sinoite (disilicon dinitride oxide) was studied in HSE06@PBE, where its computed band gap equals 6.52 eV.
Within DFT-r2SCAN, RuBN2 in P-6m2 (remark: doubtful: it includes the strain energy of another functional's geometry) is found to have a formation energy of 0.65 eV per atom.
In2SeS in P63mc (at 4 GPa) was studied in PBE+D3(BJ), where its lattice constant a equals 3.843 Å, its lattice constant c equals 15.79 Å, its density equals 5.603 g/cm³, its mean distance to the nearest neighbour equals 2.557 Å, its shortest distance from S to its first shell of neighbours equals 2.513 Å and its longest distance from S to its first shell of neighbours equals 2.513 Å.
Within DFT-PBE, TaGaC2 in R3m (lattice fixed to that of GaVC2) is found to have a computed smallest direct gap of 1.500 eV.
NiPtCo2 in P4/mmm was studied in SevenNet-l3i5 (machine-learned potential), where its volume equals 12.2 Å³ per atom.
GaAl4P4As in R3m (at 4 GPa) was studied in DFT-r2SCAN, where its lowest optical phonon at the zone centre (negative if imaginary) equals 59.24 cm⁻¹, its mean electronic relative permittivity equals 7.821, its long-wavelength refractive index (mean over directions) equals 2.797 and its birefringence (extraordinary less ordinary index) equals -0.005.
GaPN2O in Cm (under biaxial strain of +3% in the (001) plane, other dimensions fixed) was studied in DFT-PBEsol, where its mean distance to the nearest neighbour equals 1.667 Å, its shortest distance from P to its first shell of neighbours equals 1.572 Å and its longest distance from P to its first shell of neighbours equals 1.706 Å.
Within SevenNet-0 (machine-learned potential), CoPdGe in P4/nmm (remark: without LO-TO splitting) is found to have a highest zone-center phonon frequency of 267 cm⁻¹.
Within PBEsol+D3(BJ), ordered Ge1.5Si1.5N4 in Pm (uniaxially strained by -1% along [001]) is found to have a hole mass (harmonic mean over directions) of 1.159 m_e.
Ta2WMoS8 in Pmm2 (+2.4% uniaxial strain along [100]) was studied in PBE+D3(BJ), where its volume equals 18.4 Å³ per atom.
Within DFT-PBEsol, yttrium orthoaluminate (YAlO3) in R-3 (at a pressure of 2 GPa) is found to have a change in volume of -1.091 %.
ordered Sn0.5Ge0.25Si0.25O2 in P1 was studied in SevenNet-l3i5 (machine-learned potential), where its volume equals 10.7 Å³ per atom.
Nb2VN3 in P-6m2 was studied in DFT-PBEsol, where its density of states within about 0.2 eV of the Fermi level equals 0.152 states/eV per atom.
Sn2TiSiO8 in P-1 was studied in DFT-PBEsol (remark: without LO-TO splitting), where its highest zone-center phonon frequency equals 787 cm⁻¹.
Zn10CdCa in P6/mmm (uniaxially strained by +3.6% along [11-20]) was studied in DFT (LDA), where its computed band gap equals 0.00 eV.
pyrite-type platinum dibismuthide in Pa-3 was studied in DFT-r2SCAN, where its volume equals 25.9 Å³ per atom. When PtBi2 (Pa-3) is measured, the volume is 25.09 Å³/atom (diffraction).
Pb8S6SeTe in R-3m was studied in SCAN, where its computed smallest direct gap equals 0.621 eV.
Within TPSS, magnesia (MgO) in Fm-3m (at a pressure of 3 GPa) is found to have a hole mass (harmonic mean over directions) of 0.878 m_e.
CsCl-type RhZr was studied in DFT (LDA) (remark: without LO-TO splitting), where its highest zone-center phonon frequency equals 171 cm⁻¹.
Within DFT-PBEsol, ordered Cd0.5Hg0.5S0.5Se0.5 in R3m (ε_biax = -1.5% in the (0001) plane) is found to have a volume of 26.4 Å³ per atom.
ordered Si0.5Ge0.5 in P6_3/mmc was studied in DFT-r2SCAN, where its volume equals 17.8 Å³ per atom.
Si3N4 in P63/m (at 15 GPa, started as P63/m) was studied in DFT-r2SCAN, where its volume equals 9.9 Å³ per atom. Experiment gives Si3N4 (P63/m) at ambient pressure a volume of 10.39 Å³/atom (150 K, diffraction).
Within SevenNet-l3i5 (machine-learned potential), PbZnEr in F-43m (ε_biax = -1.5% in the (001) plane) (remark: not the ground state) is found to have an energy relative to the unstrained cell of 4.094 meV/atom and a mean in-plane stress, positive in tension of -1.838 GPa.
HfSi3C2Ge2 in P3m1 was studied in SCAN, where its density of states within about 0.2 eV of the Fermi level equals 0.276 states/eV per atom.